Simulation summary

When MgZn5Te6 (P3m1) is calculated with MACE-MPA-0+D3(BJ) (machine-learned potential) (remark: without LO-TO splitting), the highest zone-center phonon is 271 cm⁻¹.
When Ba2LaTaO6 (R-3) is calculated with HSE06 (remark: without LO-TO splitting), the highest zone-center phonon is 795 cm⁻¹.
We ran HSE06 on aluminum diboride (AlB2) (P6/mmm) (ε_[0001] = +1%, uniaxial) (remark: without LO-TO splitting) and found that its highest zone-center phonon is 1018 cm⁻¹. Measurements on unstrained AlB2 (hexagonal AlB2-type, P6/mmm) find a highest zone-centre phonon of 980 cm⁻¹ (Raman scattering).
We ran r2SCAN on Mg2Pd3Sb (P-3m1) ((0001) plane strained biaxially by -1.2%) (remark: without LO-TO splitting) and found that its highest zone-center phonon is 268 cm⁻¹.
We ran r2SCAN on NbMoSi4 (C2/m) (external pressure of 1.5 GPa) (remark: without LO-TO splitting) and found that its highest zone-center phonon is 398 cm⁻¹.
When Au6AgPd (Cmmm) (at the lattice parameters of Au6LiAg) is calculated with PET-MAD-S 1.6 (machine-learned potential) (remark: without LO-TO splitting), the highest zone-center phonon is 155 cm⁻¹.
When ScCu2GaO4 (P-3m1) ((0001) plane strained biaxially by +0.75%) is calculated with PBEsol (remark: without LO-TO splitting), the highest zone-center phonon is 743 cm⁻¹.
When VMo4 (R-3m) is calculated with PBEsol (remark: without LO-TO splitting), the highest zone-center phonon is 272 cm⁻¹.
When KCuTe (Cmcm) is calculated with PBEsol (remark: without LO-TO splitting), the highest zone-center phonon is 287 cm⁻¹.
We ran PBEsol on YRuO3 (Pnma) (remark: without LO-TO splitting) and found that its highest zone-center phonon is 589 cm⁻¹.
We ran r2SCAN on ordered Cd0.4Zn0.6O (Imm2) (remark: without LO-TO splitting) and found that its highest zone-center phonon is 543 cm⁻¹.
We ran PBEsol on Be2CdZn2Te5 (I-4m2) (remark: without LO-TO splitting) and found that its highest zone-center phonon is 478 cm⁻¹.
We ran r2SCAN on La2Cd4Zn2GaSn (C222) (remark: without LO-TO splitting) and found that its highest zone-center phonon is 194 cm⁻¹.
We ran PBEsol on ordered Ba0.5Ca0.5Mo2O4 (Amm2) (+3.6% [001] uniaxial strain, lateral dimensions fixed) (remark: without LO-TO splitting) and found that its highest zone-center phonon is 594 cm⁻¹.
We ran PBEsol on SnGe5Se5Te (P3m1) (external pressure of 1.5 GPa) (remark: without LO-TO splitting) and found that its highest zone-center phonon is 193 cm⁻¹.
When Mg3Pd6Ag2Au (C2/m) (+1.6% biaxial strain in (001), no Poisson relaxation) is calculated with EAM (force field) (remark: doubtful: it relaxed to a cell whose proportions differ from the given one's by over 8%; without LO-TO splitting), the highest zone-center phonon is 319 cm⁻¹.
We ran HSE06 on RbK2TlI4 (P2/m) (remark: without LO-TO splitting) and found that its highest zone-center phonon is 110 cm⁻¹.
When Rb2MgSiSe4 (I-42m) (on the lattice of Rb2MgSiS4) is calculated with MACE-MPA-0 (machine-learned potential) (remark: without LO-TO splitting), the highest zone-center phonon is 409 cm⁻¹.
We ran HSE06+D3 on H3OBr (R3m) (remark: without LO-TO splitting) and found that its highest zone-center phonon is 3060 cm⁻¹.
We ran PET-MAD-S 1.6 (machine-learned potential) on LaScPt2 (Amm2) (remark: without LO-TO splitting) and found that its highest zone-center phonon is 176 cm⁻¹.
When CdHg2Zn2Se5 (R3m) (+3.6% biaxial strain in the (0001) plane, other dimensions held) is calculated with Stillinger-Weber (force field) (remark: without LO-TO splitting), the highest zone-center phonon is 294 cm⁻¹.
When YPb (Cmcm) is calculated with SevenNet-l3i5 (machine-learned potential) (remark: without LO-TO splitting), the highest zone-center phonon is 119 cm⁻¹.
When Ta4W (R-3m) (on the lattice of V4W) is calculated with PBEsol (remark: without LO-TO splitting), the highest zone-center phonon is 254 cm⁻¹.
We ran PBEsol on zinc sulfide (ZnS) (R3m) (at the lattice parameters of ZnSe) (remark: without LO-TO splitting) and found that its highest zone-center phonon is 275 cm⁻¹. When unstrained ZnS (F-43m) is measured, the highest zone-centre phonon is 276.9 cm⁻¹ (inelastic neutron scattering at room temperature).